Computed values

* stannous selenide (SnSe), two-dimensional (2D) nanosheet: DFT (PBEsol) a 4.231 Å, b lattice parameter 4.234 Å, mean distance to the closest neighbouring atom 2.692 Å, vertical distance between the top and bottom atoms 2.712 Å, shortest Se–neighbor distance in the first coordination shell 2.692 Å, maximum first-shell bond length around selenium 3.019 Å
* YSc₂Ga₃N₆ (P3m1, No. 156): DFT (PBE) (remark: doubtful: it includes the strain energy of another functional's geometry) formation energy -1.03 eV/atom
* spinel cadmium indium oxide, ε_biax = +0.8% in the (001) plane: PET-MAD-S 1.6 (machine-learned potential) atomic volume 13.9 A^3/atom; vs experiment: unstrained CdIn2O4 (Fd-3m): volume 13.75 Å³/atom (diffraction)
* CuZnO2 (R-3m), at 12 GPa: DFT-LDA total magnetic moment per atom 0.25 μB/atom